Simulation summary

Calculations on H on the O site in Sc3SnO (space group Pm-3m, cubic) (1 of 8 replaced) with DFT-LDA yield a substitutional energy of 5.12 eV.
With r²SCAN, we obtain for the (11-20) surface of Hf4AuGeN2 (space group P-6m2) (8.0 Å film) a mean nearest-neighbor separation of 2.301 Å, a slab thickness between the outermost nuclei of 6.761 Å and a smallest interatomic separation of 2.074 Å.
With PBEsol+DMFT, we obtain for LiTi3O6 (space group R3) a largest paramagnetic-state d-shell local moment at long times of 0.224 Bohr magnetons and a maximum equal-time d-shell moment of 1.225 Bohr magnetons.
Calculations on Ca4Ir4Ga2SiGe (space group I4mm, tetragonal) with HSE yield a mean density of states in a window of roughly ±0.4 eV centred on E_F of 0.344 states/eV per atom and an enthalpy of mixing ΔH_mix from the P4mm end members Ca2Ir2GaSi and Ca2Ir2GaGe of -0.634 meV per atom.
Calculations on Ag2CdGeSTe3 (space group Ama2, orthorhombic) with HSE12 yield a calculated band gap of 0.73 eV.
Calculations on EuMg2Ge2 (space group Fmmm, orthorhombic) with GGA-PBEsol yield a magnetic moment per atom of 1.40 μ_B/atom.
Calculations on the (10-10) ZrCuAl surface (space group P-62m, hexagonal) (5.7 Å thick film) with r²SCAN yield a calculated band gap of 0.00 eV.
With optB88-vdW, we obtain for BaPtGaPbGe (space group Aem2, orthorhombic) a mean atomic volume of 25.5 Å³/atom.
With rVV10, we obtain for Te on the Se site (site 3 of 4) in NbSn4S6Se4 (space group P3m1, trigonal) (1 of 12 replaced) a substitutional energy of 0.67 eV.
Calculations on Al substituting for Zn in ZnAs2 (space group P43212) (1 in 16) with r²SCAN yield a unit cell dimension a of 5.390 Å, a lattice parameter c of 19.30 Å, a mean distance between the dopant and its 4 nearest neighbours of 2.482 Å and a ΔV_atom/V_atom of 0.216 %.
With r²SCAN, we obtain for the (11-20) CoPdNi2 surface (space group P3m1, trigonal) (5.1 Å thick film) a specific surface energy of 1.97 J m⁻².
Calculations on the (110) Y3CoTe surface (space group P21/m, monoclinic) (10.4 Å thick film) with HSE yield an electron work function of 3.15 eV.
With r2SCAN+rVV10, we obtain for a neutral Se vacancy (next to 4 Co) in Co5NiSe8 (space group I-4m2) (28-atom cell, from the pure elements) (remark: doubtful: it includes the strain energy of another functional's geometry) an energy of formation of 2.28 eV.
With HSE, we obtain for a (010) film of PtAg3 (about 8 Å thick ({110} on the underlying cubic axes)) an electron work function of 4.41 eV.
With r2SCAN-L, we obtain for Lu5Sc3C6 (space group P1, triclinic) a directionally averaged hole effective mass (harmonic mean) of 0.224 m0.
With AM05, we obtain for As on the Si site in Heusler MnCo2Si (space group Fm-3m, cubic) (1 of 8 replaced) a mean density of states in a window of roughly ±0.4 eV centred on E_F of 0.426 states/eV per atom, a spin polarisation near the Fermi level of 42.35 %, a net magnetic moment of the simulation cell (spin only) of 40.99 Bohr magnetons and a maximum atom-resolved spin moment of 3.001 Bohr magnetons.
With MACE-MPA-0 (machine-learned potential), we obtain for the (101) surface of Ir8Pt (space group I4/mmm) (6.9 Å film) a specific surface energy of 2.72 J m⁻².
Measurements on bulk HfSe2 (P-3m1) find a band gap of 1.1 eV. Calculations on an ultrathin sheet of 1T-HfSe2 (4-layer slab) with r²SCAN yield a calculated band gap of 0.86 eV.
Calculations on the (010) surface of Na2Li2NpO5 (space group Cm) (6.7 Å film) with r²SCAN yield an ionization potential of 3.54 eV.
Calculations on the (100) Cs2VOF5 surface (space group I4mm, tetragonal) (12.4 Å thick film) with N12-SX yield an ionization potential of 9.06 eV.
With MS1, we obtain for a (100) slab of HfTi2Al2 (≈7-Å-thick layer with the outermost Al substituted by Ga, indices in the ordered crystal's lattice basis) an electron work function of 3.92 eV.
With vdW-DF2, we obtain for Ba4In2O (space group P21/m) a mean density of states in a window of roughly ±0.4 eV centred on E_F of 0.773 states/eV per atom.
With SCAN+rVV10, we obtain for AlGaSe2 (space group Cm, monoclinic) (remark: doubtful: the cell isn't fully relaxed) a m_e* of 0.44 m0.
Calculations on the (100) TiNb5 surface (space group Cmmm, orthorhombic) (4.6 Å thick film) with HSE yield a calculated band gap of 0.00 eV.